According to r²SCAN, SrCa2(O2)3 (P-62m) has a calculated band gap of 3.6 eV.
At the HSE level, Pb2LuNbO6 (R3) shows a calculated band gap of 4.0 eV.
At the HSE level, SiS2-type beryllium iodide shows a calculated band gap of 4.8 eV.
According to HSE, sodium beryllium phosphate (NaBePO4) (I-4) has a calculated band gap of 7.8 eV.
At the HSE level, Rb3LuBr6 (P2_1/c) shows a calculated band gap of 5.8 eV.
According to HSE, Tl4WO5 (P21) has a calculated band gap of 3.2 eV.
According to r2SCANh, boron thiophosphate (BPS4) (I-4) has a calculated band gap of 3.5 eV. Measurements on BPS4 (alloy, Ibam) find a band gap of 3.3 eV (UV-vis-NIR spectroscopy).
At the r²SCAN level, LuScB8 (Pmc2_1) shows a calculated band gap of 0.0 eV.
At the r2SCAN+U level, Pb2TiTcO6 (Amm2) shows a calculated band gap of 1.3 eV.
According to DD-r2SCANH with spin-orbit coupling, NaAuF2 (R-3m) has a calculated band gap of 3.8 eV.
At the HSE level, Rb2PtAs2 (Cmcm) shows a calculated band gap of 0.0 eV.
At the GGA-PBE level, K2ReH6 (Fm-3m) shows a calculated band gap of 2.0 eV.
At the HSE level, BiScV2O8 (I-4m2) shows a calculated band gap of 3.4 eV.
According to r²SCAN, NaAuCO3 (I4/mcm) has a calculated band gap of 1.9 eV.
According to HSE, NaPrMn2O6 (Pmn2_1) (remark: 4f levels left out) has a calculated band gap of 2.4 eV.
At the r²SCAN level, Cu3Mg4HfO12 (Im-3) shows a calculated band gap of 0.1 eV.
According to GGA-PBE, Mg3TeO6 (R3) has a calculated band gap of 2.9 eV.
At the r²SCAN level, K3RuO4 (P-1) shows a calculated band gap of 1.3 eV.
According to HSEsol, CuAl2PN4 (I-4) has a calculated band gap of 3.7 eV.
According to r²SCAN, Li5YbMgBi3 (I4mm) has a calculated band gap of 0.0 eV.
At the r2SCAN+rVV10 level, CaAl2As2 (R-3m) shows a calculated band gap of 0.5 eV.
At the r2SCAN+rVV10 level, ordered Bi2Te1.5Se1.5 (R3m) shows a calculated band gap of 0.5 eV.
At the HSE level, Li2AuP (Pnma) shows a calculated band gap of 0.7 eV.
According to HSE, Cs2NiSb2 (Cmcm) has a calculated band gap of 1.4 eV.